Computed values

formula  space group  system  observed  theory  remark  result
V₂Fe₃Al  P4/mmm, no. 123  -  -  DFT-PBEsol  -  lowest zone-center optical phonon frequency (negative if imaginary) 147.9 1/cm
CaAl₂Cu₄  I4/mmm, no. 139  -  -  DFT-PBEsol  -  lowest zone-center optical phonon frequency (negative if imaginary) 99.37 1/cm; phonon resistivity ρph perpendicular to c at T = 300 K 8.641 μΩ cm; phonon-limited electrical resistivity ρc at 300 K 12.74 μΩ cm; electron-phonon coupling constant λ 0.271; mean free path of electrons at 300 K 13.32 nm
La3CuSnSe7  P63  -  -  r²SCAN+D3(BJ)-ATM  -  mean clamped-ion dielectric constant 7.953; static refractive index n(0) averaged over directions 2.820
Be  P63/mmc  -  -  revTPSS  -  density of states N(E) averaged over approximately EF ± 0.2 eV 0.069 states/eV per atom; ħω_p (directional average) 5.746 eV; intraband plasma frequency ωp (E ∥ ab) 6.103 eV; c-axis unscreened plasma energy 4.954 eV; direction-averaged resistivity scaling figure of merit (ρ0λ) 18.95 10⁻¹⁶ Ω m²; ρλ perpendicular to the c-axis 17.31 10⁻¹⁶ Ω m²
ScZn3InO6  R3m  on the lattice of ScZn3GaO6  -  r²SCAN+D3(BJ)-ATM  -  computed bandgap energy 0.9 eV
KRbMg3GeP4  P2  -2.4% uniaxial strain along [001]  -  DFT-PBEsol  -  mean atomic volume 24 A^3/atom
NbWIr₂  Pmmm, no. 47  -  -  SevenNet-0 (machine-learned potential)  -  GH 35.50 GPa; polycrystalline Young's modulus (Hill) 102.1 GPa; Poisson's ratio (Voigt–Reuss–Hill average) 0.437; isotropic aggregate VP 4.266 km/s; aggregate shear-wave velocity VS 1.423 km/s; Debye temperature ΘD from the average sound velocity 192.7 K
Ag₃AuSe₂  R32, no. 155  -  Ag3AuSe2 (I4132): band gap = 0.9 eV (powder, diffuse reflectance)  DFT-r2SCAN  -  computed bandgap energy 0.2 eV
NiCuAl₂  P6̄m2, no. 187  -  -  MACE-MPA-0 (machine-learned potential)  -  GH 58.26 GPa; polycrystalline Young's modulus (Hill) 150.4 GPa; elastic modulus C11 167.5 GPa; elastic modulus C12 80.45 GPa; elastic modulus C13 86.91 GPa; elastic modulus C33 259.2 GPa
CH₄  I4̄3m, no. 217  external pressure of 2 GPa  -  r²SCAN+D4  -  computed bandgap energy 8.9 eV
HfTiNbGe  P4mm, no. 99  lattice fixed to that of HfTiNbSn  -  rVV10  -  density of states N(E) averaged over approximately EF ± 0.2 eV 0.844 states/eV per atom; average band velocity magnitude at EF 3.023 10⁵ m/s
La₃Y₃Li₃Mg₂Al  Imm2, no. 44  lattice fixed to that of La₃Y₃Zn₃Mg₂Al  -  DFT-HSE06  -  density of states N(E) averaged over approximately EF ± 0.4 eV 0.900 states/eV per atom
SrNiZnAl₂  I4mm, no. 107  -  -  DFT-PBEsol  without LO-TO splitting  highest Γ-point phonon frequency 296 1/cm
KCaScF₆  P6̄, no. 174  -  -  DFT-HSE06  -  compression modulus 84 GPa
Sr₂SnTe₃  Immm, no. 71  -  -  DFT-r2SCAN  -  mean atomic volume 36 A^3/atom
ZrVGa  I4/mmm, no. 139  lattice fixed to that of ZrVSn  -  DFT-r2SCAN  -  lowest zone-center optical phonon frequency (negative if imaginary) 91.83 1/cm
LiO  P6̄2m, no. 189  +3% strain along [11̄00], no Poisson relaxation  -  DFT-r2SCAN  -  elastic strain energy 3.430 meV/atom; σ (uniaxial, tension positive) 5.299 GPa
Cu₂SiS₂Se  Imm2, no. 44  lattice fixed to that of Cu₂GeS₂Se  -  MN12-SX  -  computed direct band gap 1.319 eV
BeAl2Te2Se2  P1  -  -  PET-OMat-S (machine-learned potential)  -  mean atomic volume 26 A^3/atom
BaCa₂Ag  P4/mmm, no. 123  -  -  DFT-HSE06  -  compression modulus 17 GPa
Pt₂ZnAl  P4/mmm, no. 123  -  -  DFT-PBEsol  -  ΔHf -0.8 eV per atom
Cs2SrMnBr6  Fm-3m  -  -  DFT-r2SCAN  without LO-TO splitting  highest Γ-point phonon frequency 175 1/cm
ordered In₀.₅Ga₀.₂₅Al₀.₂₅N  P4̄2m, no. 111  (001) in-plane biaxial strain of -2%  -  MS-B86bl  -  mean atomic volume 13 A^3/atom
In3Al3P5Bi  P3m1  -  -  GFN1-xTB (tight binding)  -  mean atomic volume 26 A^3/atom